DFT results

According to hybrid DFT (HSE06), Ruddlesden-Popper distrontium titanate [I4/mmm, no. 139] has a computed minimum direct band gap of 3.71 eV and a computed E_g^SOC of 3.52 eV. Experiment gives Sr2TiO4 (I4/mmm) a band gap of 3.52 eV (powder, 295 K, diffuse reflectance).
According to hybrid DFT (HSE06), NiGa12O19 [P1] has a computed minimum direct band gap of 3.40 eV and a computed E_g^SOC of 3.34 eV.
According to HSE06+D3, Sn9W4Se4S19 [P3, no. 143] has a computed minimum direct band gap of 1.13 eV, a density of 5.78 g/cm3 and a formation energy ΔE_cp relative to the most competing phases of 91 meV atom⁻¹.
According to hybrid DFT (HSE06), CuZnGe3P5 [P1] has a computed minimum direct band gap of 1.77 eV.
At the hybrid DFT (HSE06) level, stannite Cu2HgSiTe4 shows a computed minimum direct band gap of 0.88 eV, a density of 6.38 g/cm3 and a formation energy ΔE_cp relative to the most competing phases of -19 meV atom⁻¹. When Cu2HgSiTe4 (I-42m) is measured, the density is 6.551 g/cm³ (stannite, 300 K, X-ray).
At the hybrid DFT (HSE06) level, sulvanite-type Cu3NbTe4 shows a computed minimum direct band gap of 2.03 eV.
At the hybrid DFT (HSE06) level, YbLu3AlSiO9 [P21/c] shows a computed minimum direct band gap of 1.52 eV.
According to hybrid DFT (HSE06), RbBaSb [F-43m, no. 216] has a computed minimum direct band gap of 2.31 eV and a computed E_g^SOC of 2.05 eV.
At the hybrid DFT (HSE06) level, Mg11HgAs8 [C2] shows a computed minimum direct band gap of 1.71 eV.
At the DFT (r2SCAN) level, NH4Na2Tl3Be2InAlF14 [P1, no. 1] shows a computed minimum direct band gap of 4.30 eV.
According to hybrid DFT (HSE06), Cs2Hg2ZnTe4 [Ibam, no. 72] has a computed minimum direct band gap of 2.10 eV and a computed E_g^SOC of 1.66 eV.
According to r2SCAN+U, Nb2V4O9 [P-1] has a computed minimum direct band gap of 0.39 eV.
At the r2SCAN+rVV10 level, TlSbSe2 [P21/m] shows a computed minimum direct band gap of 0.95 eV. As measured, TlSbSe2 (monoclinic, P21) has a band gap of 0.82 eV (single crystal).
According to hybrid DFT (HSE06), As2O2S [P1, no. 1] has a computed minimum direct band gap of 3.38 eV.
According to hybrid DFT (HSE06), AgCd2GaSe2S2 [Cm, no. 8] has a computed minimum direct band gap of 0.98 eV.
According to r2SCAN+U, CrTi2V2O8 [P1, no. 1] has a computed minimum direct band gap of 0.59 eV.